First-principles data

[DFT (PBEsol)] Mg3Cd4S4Se3 (P1), neutral S monovacancy (next to 1 Cd and 3 Mg), cell size N_atoms = 28: calculated max. energy gap near EF = 1.655 eV, calculated E_gap (HOMO-LUMO) = 1.655 eV
[r2SCAN+D3(BJ)] Bi2AsS2 (C2/m), Sb-for-Bi substitution (3-fold site), dopant: Sb, 5%: calculated max. energy gap near EF = 0.464 eV, calculated E_gap (HOMO-LUMO) = 0.464 eV
[DD-RSH-CAM] osmium disilicide (OsSi2) (Cmce), Ru-for-Os substitution (site 2 of 2), 1/8 substitution: calculated max. energy gap near EF = 1.109 eV, calculated E_gap (HOMO-LUMO) = 1.109 eV; vs expt.: undoped OsSi2 (Cmce): band gap = 1.4 eV (thermal activation of high-temperature resistivity)
[vdW-DF3-opt2] thortveitite-type yttrium pyrosilicate, Sc-for-Y substitution, dopant: Sc, 16.7%: calculated max. energy gap near EF = 4.781 eV, calculated E_gap (HOMO-LUMO) = 4.781 eV
[DFT (PBEsol)] cooperite (platinum(II) sulfide), Bi-for-Pt substitution, 1/16 substitution: calculated max. energy gap near EF = 0.349 eV, calculated E_gap (HOMO-LUMO) = 0.000 eV; vs expt.: undoped PtS (P42/mmc): optical gap = 0.8 eV (298 K)
[DFT (r2SCAN)] Rb4AuBr3 (Cmmm): calculated max. energy gap near EF = 3.721 eV, calculated E_gap (HOMO-LUMO) = 3.721 eV
[HSE06+D3(BJ)] V2Pt2S3Se5 (Cm), Te-for-S substitution (site 2 of 3), 1/6 substitution: calculated max. energy gap near EF = 0.467 eV, calculated E_gap (HOMO-LUMO) = 0.467 eV, total spin magnetic moment of the cell = 4 Bohr magnetons, highest spin moment of any atom = 1.492 Bohr magnetons
[HSE03] Cs3RbAu2Sb2 (Pm): calculated max. energy gap near EF = 1.467 eV, calculated E_gap (HOMO-LUMO) = 1.467 eV
[DFT (PBEsol)] Hf3S5Te (P31m), neutral S-on-Te antisite defect, cell size N_atoms = 54: calculated max. energy gap near EF = 0.888 eV, calculated E_gap (HOMO-LUMO) = 0.888 eV
[r2SCAN+rVV10] GeBi4Te7 (P-3m1), Cd substituting for Bi (site 2 of 2), 1 in 12: calculated max. energy gap near EF = 0.810 eV, calculated E_gap (HOMO-LUMO) = 0.000 eV; vs expt.: undoped GeBi4Te7 (P-3m1): band gap = 0.21 eV (powder, temperature dependence of resistivity in the intrinsic region)
[hybrid DFT (HSE06)] Sr3Ga2P4 (C2/c), Hg-for-Ga substitution, 1/8 substitution: calculated max. energy gap near EF = 1.613 eV, calculated E_gap (HOMO-LUMO) = 0.000 eV
[HSE12] Cd5ZnS4Se2 (Cm): calculated max. energy gap near EF = 2.291 eV, calculated E_gap (HOMO-LUMO) = 2.291 eV